First-principles data

Calculations on C26H16S2 (P21/c, no. 14) with HSE06+D3 yield a theoretical band-gap energy of 3.06 eV. With HSE06 hybrid DFT, we obtain for CdNa2S3SeSi (Cmm2, no. 35) a theoretical band-gap energy of 3.30 eV. Calculations on C18H16Cl2N4Pd (P-1, no. 2) (under 2 GPa) with HSE06+D3 yield a theoretical band-gap energy of 4.17 eV. Calculations on C3N3Nb5W (P3m1, no. 156) with DFT (PBEsol) yield a theoretical band-gap energy of 0.00 eV. With DFT (PBEsol), we obtain for Sc2Hf3N4 (P-3m1) a theoretical band-gap energy of 0.00 eV. Calculations on Ag2SbGaSe4 (C2) with M06 yield a theoretical band-gap energy of 2.00 eV. Calculations on HfRuSi (P-62m, no. 189) with DFT (PBEsol) yield a theoretical band-gap energy of 0.00 eV. Calculations on Cd2HgMg3Se6 (P3m1, no. 156) (under 4 GPa) with r2SCAN meta-GGA yield a theoretical band-gap energy of 1.32 eV. Calculations on PdO2F (C2221) (+3% biaxial strain in the (010) plane) with HSE06 hybrid DFT yield a theoretical band-gap energy of 0.00 eV. Calculations on ordered Ga0.375Al0.625P0.875As0.125 (R3m, no. 160) with DFT (PBEsol) yield a theoretical band-gap energy of 1.29 eV. With r2SCAN meta-GGA, we obtain for an atomically thin sheet of Ge3S4SeTe (lattice parameters set to Sn3TeSeS4 values) a theoretical band-gap energy of 0.55 eV. Calculations on As3Bi4Se (Pm, no. 6) with OFR2 yield a theoretical band-gap energy of 0.00 eV. Calculations on PS3F (Pc) (+3.6% biaxial strain in the (100) plane) with HSE06+D3 yield a theoretical band-gap energy of 3.40 eV. Calculations on Rh5PtAl6 (Cmmm) with optB86b-vdW yield a theoretical band-gap energy of 0.00 eV. Calculations on GaNiSe2 (Amm2, no. 38) with r2SCAN meta-GGA yield a theoretical band-gap energy of 0.00 eV. Calculations on LaP (Pm-3m) with HSE06 hybrid DFT yield a theoretical band-gap energy of 0.00 eV. Calculations on MnC18N5H16O4 (P-1) (+3% uniaxial strain along [001]) with RS-DDH yield a theoretical band-gap energy of 3.89 eV. Calculations on ordered Mg0.25Hg0.75Te (P-43m, no. 215) with LDA (VWN) yield a theoretical band-gap energy of 0.00 eV. Calculations on Bi2NbSi2Zr (P4mm, no. 99) (uniaxially strained by +2.4% along [001], zero transverse strain) with HSE06 hybrid DFT yield a theoretical band-gap energy of 0.00 eV. Calculations on Be3Hg3SeTe5 (P3m1, no. 156) with HSEsol yield a theoretical band-gap energy of 0.31 eV. Experiment gives unstrained Sr2Ta2O7 (Cmcm) a band gap of 4.6 eV. Calculations on Sr2Ta2O7 (strontium pyrotantalate) (Cmc21, no. 36) (uniaxially strained by +1.5% along [010], zero transverse strain) with HSE06 hybrid DFT yield a theoretical band-gap energy of 4.37 eV. With HSE06 hybrid DFT, we obtain for ordered Nb3In0.5Ga0.5 (Pm-3, no. 200) (+1.2% uniaxial strain parallel to [111]) a theoretical band-gap energy of 0.00 eV. With TPSSh, we obtain for AlGaInSb3 (Cm, no. 8) (remark: doubtful: the k-mesh, or the interpolation on it, may be too coarse) a theoretical band-gap energy of 0.93 eV. With HSE06+D3, we obtain for CF4 (tetrafluoromethane) (Cmc21, no. 36) (under 3 GPa) a theoretical band-gap energy of 12.34 eV. With DD-RSH-CAM, we obtain for SbSe2 (C2/m, no. 12) (ε_biax = +1% in the (001) plane) a theoretical band-gap energy of 1.08 eV. With HSE06 hybrid DFT, we obtain for C3LuNY7 (R3m, no. 160) (under 4.5 GPa) a theoretical band-gap energy of 0.00 eV. Calculations on Ru4NbC3N2 (R-3m) with DFT (PBEsol) yield a theoretical band-gap energy of 0.00 eV. Calculations on Al4Ni3Ru2W (P4mm, no. 99) (+2% uniaxial strain parallel to [110]) with DFT (PBEsol) yield a theoretical band-gap energy of 0.00 eV. With HSE06 hybrid DFT, we obtain for CaO6Sr5 (C2/m, no. 12) (ε_biax = -3% in the (010) plane) a theoretical band-gap energy of 4.68 eV. Calculations on Hf3Te2 (I4/mmm, no. 139) (+0.75% uniaxial strain parallel to [100]) with HSE06+D3(BJ) yield a theoretical band-gap energy of 0.00 eV. Calculations on CuFe4V5 (P4/mmm, no. 123) with vdW-DF yield a theoretical band-gap energy of 0.00 eV. Calculations on Ir6MnMo (P-6m2, no. 187) (spiral magnetic structure, 120° turn angle) with rev-vdW-DF2 yield a theoretical band-gap energy of 0.00 eV.